First-principles data

[r²SCAN] Ba4In3Ga3Si2 (Imm2): near-Fermi-level density of states (DOS, window half-width ≈ 0.4 eV) = 0.478 states/eV per atom, largest normal-mode wavenumber at the simulation cell's Brillouin-zone center = 300.8 1/cm
[r²SCAN] hexagonal HfB2: near-Fermi-level density of states (DOS, window half-width ≈ 0.4 eV) = 0.097 states/eV per atom, free-carrier plasma energy averaged over all directions = 4.829 eV, Drude ħω_p (ab-plane component) = 4.909 eV, Drude plasma frequency for light polarized along c = 4.665 eV, ρ × λ (directional average) = 21.72 10⁻¹⁶ Ω m², resistivity–mean free path product in the basal plane = 21.04 10⁻¹⁶ Ω m²
[mBEEF] Pd4Se3S5 (P3m1): near-Fermi-level density of states (DOS, window half-width ≈ 0.4 eV) = 0.306 states/eV per atom
[WC] Y6InBiCO (F-43m): near-Fermi-level density of states (DOS, window half-width ≈ 0.4 eV) = 0.649 states/eV per atom
[r2SCAN+rVV10] Y3NiAg2 (C2/m): near-Fermi-level density of states (DOS, window half-width ≈ 0.4 eV) = 0.654 states/eV per atom
[r²SCAN] Ti6CN5 (P-3m1): near-Fermi-level density of states (DOS, window half-width ≈ 0.4 eV) = 0.374 states/eV per atom
[vdW-DF-C09] In4B3Sb3As4 (R3m): near-Fermi-level density of states (DOS, window half-width ≈ 0.4 eV) = 0.301 states/eV per atom
[DFT-LDA] Mg2NbAu3 (P4/mmm): near-Fermi-level density of states (DOS, window half-width ≈ 0.4 eV) = 0.454 states/eV per atom
[HISS] Sc4TiVNi6 (C2/m), pressurized to 15 GPa: near-Fermi-level density of states (DOS, window half-width ≈ 0.4 eV) = 0.371 states/eV per atom
[HISS] HfSc3Ga4Sb4 (I4mm): near-Fermi-level density of states (DOS, window half-width ≈ 0.4 eV) = 0.302 states/eV per atom
[WC] NbWRu6Si4 (I4/mmm): near-Fermi-level density of states (DOS, window half-width ≈ 0.4 eV) = 0.503 states/eV per atom
[DFT-LDA] TiHfTaGe6 (P2): near-Fermi-level density of states (DOS, window half-width ≈ 0.4 eV) = 0.335 states/eV per atom
[rSCAN] Mo (Im-3m): near-Fermi-level density of states (DOS, window half-width ≈ 0.4 eV) = 0.600 states/eV per atom
[DFT-LDA] AlIn3Te8 (Cm): near-Fermi-level density of states (DOS, window half-width ≈ 0.4 eV) = 0.272 states/eV per atom
[vdW-DF-C09] LaYH4 (P4/mmm), superlattice with a 1 + 1 repeat: near-Fermi-level density of states (DOS, window half-width ≈ 0.4 eV) = 0.273 states/eV per atom
[OFR2] C4VMo7 (P3m1): near-Fermi-level density of states (DOS, window half-width ≈ 0.4 eV) = 0.485 states/eV per atom, enthalpy of mixing ΔH_mix from the P-3m1 end members CV2 and CMo2 = -15.24 meV atom⁻¹
[DFT-LDA] TaNbPt4Al6 (I4/mmm): near-Fermi-level density of states (DOS, window half-width ≈ 0.4 eV) = 0.342 states/eV per atom
[optB88-vdW] W3ZnCd2Al6 (Fmmm): near-Fermi-level density of states (DOS, window half-width ≈ 0.4 eV) = 0.172 states/eV per atom, enthalpy of mixing ΔH_mix from the I4/mmm end members WZnAl2 and WCdAl2 = 10.30 meV atom⁻¹
[DFT-LDA] hcp Pd (P63/mmc): near-Fermi-level density of states (DOS, window half-width ≈ 0.4 eV) = 1.860 states/eV per atom, free-carrier plasma energy averaged over all directions = 6.767 eV, Drude plasma frequency for light polarized along c = 6.873 eV, ρ × λ (directional average) = 3.896 10⁻¹⁶ Ω m², resistivity–mean free path product in the basal plane = 3.721 10⁻¹⁶ Ω m², ρλ along the c-axis = 4.302 10⁻¹⁶ Ω m²; vs lab value: Pd (Fm-3m): plasma energy = 5.67 eV (from infrared Drude fit, optical), plasma energy = 6.5 eV (crystalline, Drude range up to 0.16 eV, damping 0.16 eV, optical)
[HSE] CuPtCd4 (P4/mmm): near-Fermi-level density of states (DOS, window half-width ≈ 0.4 eV) = 0.350 states/eV per atom, largest normal-mode wavenumber at the simulation cell's Brillouin-zone center = 156.6 1/cm
[OFR2] Ti7MnGe4 (C2/m): near-Fermi-level density of states (DOS, window half-width ≈ 0.4 eV) = 0.715 states/eV per atom
[r2SCAN+rVV10] Sc2Al2AsS3 (Imm2): near-Fermi-level density of states (DOS, window half-width ≈ 0.4 eV) = 0.502 states/eV per atom, enthalpy of mixing ΔH_mix from the I4/mmm end members Sc4AsS3 and Al4AsS3 = 98.55 meV atom⁻¹
[DFT-LDA] Sr2Mg2PdPtSi4 (C222): near-Fermi-level density of states (DOS, window half-width ≈ 0.4 eV) = 0.361 states/eV per atom
[OFR2] MnB2 (P63/mmc), at the lattice parameters of WB2: near-Fermi-level density of states (DOS, window half-width ≈ 0.4 eV) = 0.509 states/eV per atom, degree of spin polarisation around E_F = 11.29 %, max. atomic spin moment m_s = 2.710 Bohr magnetons; vs lab value: unstrained MnB2 (P6/mmm): ordered moment = 2.6 μB (powder, for Mn, neutron diffraction)